DFT results

AM05 run on GeIr8Si7 (space group R3) finished: theoretical E_g = 0.0 eV
PW91 run on La2NP (space group R-3m), +1% biaxial strain in the (0001) plane finished: theoretical E_g = 0.0 eV
DFT-PBEsol run on AlTa (space group Pm-3m) finished: theoretical E_g = 0.0 eV [experimental value: AlTa (phase not stated): band gap 0 eV (metallic, no gap)]
WC run on zinc-blende gallium bismuthide, -0.8% axial strain in the [001] direction finished: theoretical E_g = 0.0 eV
HSE06@PBE run on SnGe3Se8 (space group P-4) finished: theoretical E_g = 2.2 eV
DFT-PBE run on BiCuSeTe (space group Pmc21), biaxial ε_∥ = +3%, (100) plane finished: theoretical E_g = 0.0 eV
HSE06@PBE run on elpasolite (dipotassium sodium hexafluoroaluminate) finished: theoretical E_g = 9.4 eV
PBE+D3 run on zinc-blende AlP (space group F-43m), -2% biaxial strain in the (001) plane finished: theoretical E_g = 1.4 eV [experimental value: unstrained AlP (F-43m): band gap 2.5 eV]
GW (G0W0 from PBE) run on rock-salt lead telluride finished: theoretical E_g = 1.2 eV [experimental value: band gap 0.29 eV (cubic, 300 K)]
HSE06@PBE run on NaCO2 (space group P21/c), +1% uniaxial strain along [010], other dimensions held finished: theoretical E_g = 5.2 eV
DFT-r2SCAN run on LuTl3 (space group Pm-3m) finished: theoretical E_g = 0.0 eV
PBEsol+D3(BJ) run on Al5As3GaP3 (space group P3m1), biaxial ε_∥ = +1%, (0001) plane finished: theoretical E_g = 1.2 eV
PBEsol+D3(BJ) run on InGaPSb (space group Pmm2) finished: theoretical E_g = 0.0 eV
DFT-PBEsol run on CrN2Nb (space group Fd-3m) finished: theoretical E_g = 0.0 eV
DFT-PBEsol run on Co5Ag2Cu (space group P3m1), -2.25% biaxial strain in the (0001) plane, other dimensions held finished: theoretical E_g = 0.0 eV
DFT-PBEsol run on Ge5Si4Sn (space group Imm2) finished: theoretical E_g = 0.2 eV
DFT-PBEsol run on Al3Cu4 (space group C2/m), biaxial ε_∥ = +2%, (001) plane finished: theoretical E_g = 0.0 eV [experimental value: unstrained Al3Cu4 (monoclinic): band gap 0 eV (metallic, no gap)]
GW (G0W0 from PBE) run on AsBrMo (space group R3m) finished: theoretical E_g = 0.7 eV
DFT-r2SCAN run on AsB2Bi2In (space group Cm) finished: theoretical E_g = 0.0 eV
optB86b-vdW run on CGe2PbSi2 (space group Imm2), with the lattice vectors of SnSi2CGe2 finished: theoretical E_g = 0.0 eV
AM05 run on NaIF2 (space group R-3m) finished: theoretical E_g = 2.5 eV
HSE06@PBE run on MoO6W (space group Cmm2), at a pressure of 9 GPa finished: theoretical E_g = 2.6 eV
DFT-PBEsol run on NiO (space group R-3m) (remark: doubtful) finished: theoretical E_g = 0.7 eV [experimental value: band gap 4.0 eV (powder, O K-edge x-ray emission and absorption)]
DFT-HSE06 run on In2AlNSb2 (space group P3m1) finished: theoretical E_g = 0.0 eV
WC run on Al2PAs (space group R3m), -2.4% biaxial strain in the (0001) plane finished: theoretical E_g = 1.0 eV
DFT (LDA) run on Pt2S8SnZr (space group P2) finished: theoretical E_g = 1.1 eV
DFT-HSE06 run on 4H-Ge (space group P63/mmc), +4.5% biaxial strain in the (0001) plane, other dimensions held finished: theoretical E_g = 0.0 eV
PBEsol+SOC run on La3Pt3Sb4 (space group I-43d), with the lattice vectors of La3Pt3Bi4 finished: theoretical E_g = 0.0 eV
DFT (LDA) run on Br2MoN2W (space group P-6m2) finished: theoretical E_g = 0.0 eV
PBE+D3(BJ) run on FePSe3 (space group R-3), at a pressure of 1.5 GPa (remark: doubtful) finished: theoretical E_g = 0.0 eV [experimental value: FePSe3 (rhombohedral, R-3) at ambient pressure: optical gap 1.3 eV]
DFT-HSE06 run on GaInTe2, two-dimensional structure finished: theoretical E_g = 2.1 eV
DFT-PBEsol run on GaO6Pb2Sb (space group P4/mmm), +2.25% axial strain in the [110] direction finished: theoretical E_g = 0.5 eV